Within r²SCAN, YMgGaO4 (Pnma) is found to have a ΔEf of -3.00 eV/atom.
Within r²SCAN, orthorhombic VNi5Si3 (Pnma) is found to have a ΔEf of -0.49 eV/atom.
monoclinic LuBi2Pa3O12 (C2/m) was studied in HSE, where its ΔEf equals -3.08 eV/atom.
Within r²SCAN, rhombohedral MgTi(BO3)2 (R-3) is found to have a ΔEf of -2.92 eV/atom.
Within r²SCAN, Na4Ba8IBr3O24 (Pm-3m) is found to have a ΔEf of -1.67 eV/atom.
BiMoS3 (P-3) was studied in r²SCAN+rVV10, where its ΔEf equals -0.67 eV/atom.
Within r²SCAN+rVV10, NiFeAl2S5 (Pnma) is found to have a ΔEf of -0.89 eV/atom.
Within r²SCAN, cubic MnAl4 (Im-3m) is found to have a ΔEf of -0.01 eV/atom. In experiments on MnAl4 (P63/mmc), the formation enthalpy is -108.4 kJ/mol.
Within r²SCAN+rVV10, monoclinic TbSn3Bi5 (Pm) (non-spin-polarized) is found to have a ΔEf of -0.13 eV/atom.
rhombohedral MgAl10O16 (R3m) was studied in r²SCAN, where its ΔEf equals -3.27 eV/atom.
Within HSE, B2SO6 (Ibam) is found to have a ΔEf of -1.86 eV/atom.
Within r²SCAN, hexagonal SiBi (P63/mmc) is found to have a ΔEf of 0.23 eV/atom.